First-principles data

Q: What does HSEsol give for polar orthorhombic zirconia?
A: The calculated band gap is 5.52 eV.
Experimentally, ZrO2 (P21/c) has a band gap of 5.5 eV.

Task: estimate the HSE06 hybrid DFT result for chalcopyrite lithium gallium telluride [I$\bar{4}$2d].
Answer: calculated band gap 2.53 eV
In experiments on it, the band gap is 2.41 eV.

Task: estimate the HSE06 hybrid DFT result for eitelite Na$_{2}$Mg(CO$_{3}$)$_{2}$.
Answer: calculated band gap 6.59 eV

Task: estimate the DD-RSH-CAM with spin-orbit coupling result for ordered Mg$_{0.2}$Zn$_{0.8}$S [P3m1].
Answer: calculated band gap 4.28 eV